Calculated properties

formula	space group	case	observed	functional	remark	formation energy from the elements [eV per atom]
CdSbP	R3m	-	-	LDA	-	0.19
ordered ScTe₀.₅Se₀.₂₅S₀.₂₅	R3m	1/1 superlattice	-	PET-OMAD-S (machine-learned potential)	-	-1.56
Ir₄Co₃Ni₃	P4/mmm	1/1 superlattice	-	PET-OMat-S (machine-learned potential)	-	0.06
NiTi	P2₁/m	-	NiTi (Pm-3m): formation enthalpy -62.19 kJ/mol (solution calorimetry in liquid Al)	optB88-vdW	doubtful: it includes the strain energy of another functional's geometry	-0.44